Calculated properties

Crystal	Space group	System	Theory	Remark	Result	measured
MgSnAs2	R3m	Ge at the As position (Ge(As)) (next to 3 Mg and 1 Sn), substitution level 1/14	PBEsol	-	substitution energy 1.71 eV	-
SnSeS(110) slab	Imma	13.5-Å-thick slab	r²SCAN	-	specific surface energy 0.33 J/m2	-
NbW3Se8	P-6m2	I substituting for Se (site 2 of 4), 1 in 24	r²SCAN	doubtful: it includes the strain energy of another functional's geometry	substitution energy 1.93 eV	-
Ti3Cu2Al	Pmmn	-	LDA	-	heat of formation -0.21 eV per atom	-
KRbSn2O3	R-3m	-	r²SCAN	-	heat of formation -1.58 eV per atom	-
ZrO2	P42/nmc	-	PBEsol	-	heat of formation -3.54 eV per atom	ZrO2 (baddeleyite, P21/c): formation enthalpy = -1097.5 kJ/mol (298 K)
Hf2ZrW3N6	P-6	neutral Hf monovacancy (V(Hf)) (site 2 of 2), 36-atom supercell	PBEsol	-	mean outward NN displacement Δr around the defect 0.108 Å; maximum change in position of a host atom 0.125 Å	-
rocksalt ZnO(110) slab	Fm-3m	10.7-Å-thick slab	r²SCAN+D3(BJ)	-	electron affinity χ 4.92 eV	ZnO (wurtzite, P63mc): electron affinity = 4.35 eV
MgZn3S2Se2	P3m1	(11-20) surface, 8.0 Å film	PBE	-	calculated direct gap Eg,dir 2.331 eV	-
W2MoS4Se2	Cm	sheet, thickness of 2 layers	rev-vdW-DF2	doubtful	ionization potential (IP) 5.56 eV	-
TiSnS2Se2	P3m1	neutral Cu interstitial, 24-atom cell, from the pure elements	r²SCAN+D3(BJ)	-	E_form -0.11 eV	-
fcc Au	-	In substitutional (In(Au)), x_In = 12.5%	LDA	-	a-axis lattice constant 4.078 Å; ⟨dNN⟩ (dopant site, 12-fold coordination) 2.884 Å; ΔV/V (per-atom volumes) 2.484 %	-
BP	Imm2	As substituting for P, under -1.2% of biaxial strain in the (110) plane, 1 in 16	HSE06@PBE	-	calculated widest band gap in the vicinity of the Fermi level 1.738 eV; calculated HOMO-LUMO gap 1.738 eV	undoped BP (sphalerite): band gap = 2.1 eV (298 K, approximate)
In2GaAlN4	I-42m	neutral Ga monovacancy (V(Ga)), 32-atom supercell, elemental reference states	PBEsol	doubtful: it includes the strain energy of another functional's geometry	E_form 6.76 eV	-
AgAu2	Immm	-	PET-OMAD-S (machine-learned potential)	-	volume per atom 16.8 Å3/atom	-
rutile TiO2(110) slab	-	13.0-Å-thick slab	LDA	-	ionization potential (IP) 7.71 eV	ionisation energy = 8.2 eV ((110) face)
hexagonal GaN	-	-	PBE	-	volume per atom 11.8 Å3/atom	volume = 11.52 Å³/atom (diffraction)
Zn3O2S(100) slab	Imm2	5.2-Å-thick slab	PBE+D3(BJ)	-	ionization potential (IP) 5.96 eV	-
GeBiSbTe4	R3m	neutral Sb antisite on the Bi site (Sb(Bi)), 28-atom supercell	rev-vdW-DF2	-	mean outward NN displacement Δr around the defect -0.043 Å; maximum change in position of a host atom 0.100 Å	-
rhombohedral Al4C3	R-3m	Mg substituting for Al (site 1 of 2), 1 in 16	PBEsol	-	a-axis lattice constant 3.356 Å; unit-cell parameter c 25.09 Å; ⟨dNN⟩ (dopant site, 4-fold coordination) 2.116 Å; ΔV/V (per-atom volumes) 1.482 %	-
Pb3Sn2SSe4	R3m	-	MACE-MPA-0 (machine-learned potential)	-	elastic modulus C44 31.36 GPa; polycrystalline Poisson's ratio ν (Hill average) 0.303; isotropic aggregate VP 3.229 km s⁻¹; transverse wave speed cT in a polycrystalline solid 1.717 km s⁻¹; elastic-constant Debye temperature TD 186.7 K	-
α-MgCl2	-	sheet, 1L nanosheet	HSE06@PBE	-	calculated VBM–CBM gap 7.45 eV	bulk MgCl2 (R-3m): band gap = 9.2 eV
Ga2SbAs	Pmm2	S substituting for As (site 2 of 2), 1 in 6	RPBE	-	calculated HOMO-LUMO gap 0.000 eV	-
CrF2(010) slab	P21/c	4.6-Å-thick slab	HSE06	-	electron affinity χ 3.83 eV	-
In3GaP3As	Cm	-	PBE	-	average distance from In to its 4 nearest neighbors 2.596 Å	-
Tl5InI6	-	sheet	PBEsol	doubtful	ionization potential (IP) 5.01 eV	-
WSTe	Cm	sheet, 1L nanosheet	r²SCAN+D3(BJ)-ATM	doubtful	electron affinity χ 3.74 eV	-
Nb5Se4	I4/m	neutral Nb antisite on the Se site (Nb(Se)), 27-atom supercell	PBEsol	-	DOS within ~0.4 eV of EF 0.555 states/eV per atom	-
Mg2Sn5GeO8	Pm	-	PBEsol	-	heat of formation -1.61 eV per atom	-
Cs2SnClI5	I4mm	-	AM05	-	me* 0.31 m_e	-
Ti2Pt2GeSi	R3m	vanadium at the Ti position (10-fold site), -0.8% (0001) biaxial strain ({111} of the parent cubic lattice), 1 out of 8 replaced	AM05	-	net spin magnetisation per cell 0.948 Bohr magnetons; highest spin magnetic moment among all atomic sites 1.067 Bohr magnetons	-
HfZr2N3(110) slab	I4/mmm	9.2-Å-thick slab	PBE	-	mean nearest-neighbour distance 2.212 Å; separation of the film's two opposite outermost atomic planes 7.019 Å; smallest interatomic separation 2.118 Å	-